First-principles data

With r2SCAN+rVV10, we obtain for VCrS4 (C2) an electron m* (∥ c) of 1.5 m₀, an electron effective mass along [010] of 3.2 m₀ and an electron effective mass m* parallel to the reciprocal axis a* of 31 m₀. With r2SCAN+rVV10, we obtain for Pu2BiRb3Se6 (C2/m) a nearest-neighbour bond length d(Pu–Se) of 2.94 Å, a nearest-neighbour bond length d(Bi–Se) of 2.97 Å and a nearest-neighbour bond length d(Rb–Se) of 3.41 Å. With r2SCAN, we obtain for Fe4MoMg (F-43m) an elastic constant C11 of 232 GPa, an elastic constant C12 of 90.9 GPa and an elastic constant C44 of 105 GPa. With r2SCAN, we obtain for NpY2La3N6 (C2/m) a mean atomic volume of 16.5 Å³/atom. Calculations on SnLi (P2/m) with r2SCAN yield an intraband plasma frequency of 6.50 eV, a root mean square (RMS) electron velocity on the Fermi surface of 11.3 ×10⁵ m/s, a ρλ of 13.9 ×10⁻¹⁶ Ω m², a plasma frequency along the direction where it is lowest of 4.41 eV, a maximum plasma energy ħω_p of 7.87 eV and a ρ × λ (best axis) of 10.1 ×10⁻¹⁶ Ω m². With r2SCAN, we obtain for LaSiAs3 (Pbca) a ratio of absorption cross-section to particle volume for a small sphere suspended in water at wavelengths of 400 to 700 nm of 8.1 μm²/μm³ and a ratio of absorption cross-section to particle volume for a small sphere suspended in water at wavelengths of 700 to 1350 nm of 12 μm²/μm³. Calculations on PdNb2Se4S2 (C2/m) with HSE06 yield a calculated bandgap of 0.00 eV. With r2SCAN, we obtain for AuTaTi (P4/nmm) a mean ε2 over 800–2500 nm (interband only, no Drude term) of 28. With r2SCAN+rVV10, we obtain for claudetite (arsenic trioxide) (P21/c) a mean atomic volume of 15.2 Å³/atom. Measurements on it find a volume of 16.25 Å³/atom (100 K, diffraction). Calculations on RaCaMgP2 (Cmc21) with r2SCAN+rVV10 yield a conduction-band density-of-states effective mass of 0.48 m₀, a conduction-band effective DOS at 300 K of 8.2e+18 cm^-3, an energy of the next conduction band above the lowest one of 1.23 eV, a hole effective mass mh* of 0.58 m₀, a DOS effective mass m*_DOS (holes) of 0.83 m₀ and a VB effective density of states at 300 K of 1.9e+19 cm^-3. With r2SCAN+rVV10, we obtain for C18H12CuN6S4 (P-1) a μ_Cu of 0.41 μ_B. With r2SCAN, we obtain for NbTiLaO6 (P-31c) a number of electrons in occupied 4d states per Nb atom of 2.5, a barycentre of the filled part of the Nb 4d band referenced to the valence band edge Ev of -3.46 eV, a number of electrons in occupied 2p states per O atom of 4.8 and a barycentre of the filled part of the O 2p band referenced to the valence band edge Ev of -1.88 eV.